{"compound": "ordered Ba0.5Ca1.5Zn", "space_group": "P4mm", "system": "on the lattice of BaSr3Zn2", "method": "HISS", "calculated band-gap energy [eV]": 0.00}
{"compound": "ordered InGa0.5Al0.5Sb0.5As2.5", "space_group": "Cm", "system": "+3% uniaxial strain along [001]", "method": "B1WC", "calculated band-gap energy [eV]": 0.75}
{"compound": "HfTiZnCu", "space_group": "P4mm", "method": "HISS", "calculated band-gap energy [eV]": 0.00}
{"compound": "PdNiAgIn2", "space_group": "P3m1", "system": "at 8 GPa", "method": "PBEsol+DMFT", "calculated band-gap energy [eV]": 0.00}
{"compound": "barium magnesium fluoride (BaMgF4)", "space_group": "Cmcm", "method": "LDA", "calculated band-gap energy [eV]": 6.91, "measured": "BaMgF4 (Cmc21): optical gap 9.5 eV (absorption onset from transmission and excitation spectra)"}
{"compound": "Ba5In", "space_group": "P4/mmm", "method": "HSE06", "calculated band-gap energy [eV]": 0.00}
{"compound": "zinc blende magnesium selenide", "space_group": "F-43m", "system": "+2.4% biaxial strain in the (111) plane", "method": "HSE06", "calculated band-gap energy [eV]": 3.31, "measured": "unstrained MgSe (zinc blende, F-43m): band gap 4.05 eV (300 K)"}
{"compound": "Pb2CdI6", "space_group": "P-31m", "system": "at 6 GPa", "method": "HSE06+D3", "calculated band-gap energy [eV]": 2.15}
{"compound": "Rb2PdAsP", "space_group": "P2_1/m", "system": "-1.2% biaxial strain in the (001) plane", "method": "DD-RSH-CAM", "calculated band-gap energy [eV]": 1.91}
{"compound": "Ta2CoRu5", "space_group": "I4/mmm", "method": "HISS", "calculated band-gap energy [eV]": 0.00}
{"compound": "InGa3Te2S2", "space_group": "P3m1", "system": "+1.12% shear strain between [1-100] and [11-20]", "method": "HSE06+D3(BJ)", "calculated band-gap energy [eV]": 0.64}
{"compound": "KLiPtF6", "space_group": "P312", "method": "LDA", "calculated band-gap energy [eV]": 2.65}
{"compound": "Al4GaAs5", "space_group": "Imm2", "method": "HISS+SOC", "calculated band-gap energy [eV]": 2.23}
{"compound": "Zr2Zn3Ge", "space_group": "Pmm2", "method": "HSE06", "calculated band-gap energy [eV]": 0.00}
{"compound": "SrZrO2Se", "space_group": "P4mm", "method": "HSE06", "calculated band-gap energy [eV]": 3.32}
{"compound": "Zr2MnZn3", "space_group": "R-3m", "method": "PBEsol+SOC", "calculated band-gap energy [eV]": 0.00}